HfTiMoCo (F-43m), neutral Hf-on-Co antisite, 32-atom cell by DFT (r2SCAN) -> near-Fermi-level density of states (DOS, window half-width ≈ 0.4 eV) 0.641 states/eV per atom
Sr2Pt3Zn4In (C222), Cd substituting for Zn (site 1 of 3), 1 in 12 by DFT (r2SCAN) -> ΔE_sub 0.39 eV
AlGa4Sb5 (I-4m2), neutral missing aluminum atom, 50-atom cell, μ_i = μ_i(pure element) by DFT-PBEsol -> E_form 2.15 eV
(10-11)-oriented Ca3N2 surface (P-3m1), t_film = 8.9 Å by hybrid DFT (HSE06) -> theoretical band-gap energy 1.51 eV [lab value: bulk Ca3N2 (α, anti-bixbyite, Ia-3): band gap = 1.55 eV]
GeInS3 (P-31m), sheet, 1L by HSE06+BSE -> ground-state direct-exciton binding energy 0.719 eV, spectral position of the lowest-energy bright exciton 2.560 eV
BrINbSe2 (P-1) by rVV10 -> formation energy -0.82 eV/atom
(100)-oriented SrTe3 surface (P-42_1m), t_film = 7.8 Å by DFT (r2SCAN) -> E_vac − E_VBM 5.43 eV
WCo2Ni (I-4m2) by HSE12s -> theoretical band-gap energy 0.00 eV
LaNbO4 (I41/a) by DD-r²SCANH -> theoretical band-gap energy 6.53 eV [lab value: LaNbO4 (C2/c): optical gap = 4.35 eV (from a fit that allows for excitons, at an unstated temperature, by diffuse reflectance, on a powder)]
YRu2AsP (Fmm2) by hybrid DFT (HSE06) -> near-Fermi-level density of states (DOS, window half-width ≈ 0.4 eV) 0.270 states/eV per atom
Al5GaP6 (P-4m2), neutral missing phosphorus atom (site 2 of 3), 48 atoms/cell by DFT (r2SCAN) -> theoretical HOMO-LUMO gap 0.000 eV
CuPt3Sc2Si4 (P-4m2), neutral missing platinum atom (12-fold site), 40 atoms/cell by DFT (r2SCAN) -> average outward displacement of the defect's nearest neighbors -0.052 angstrom, maximum host-atom displacement Δr_max 0.079 angstrom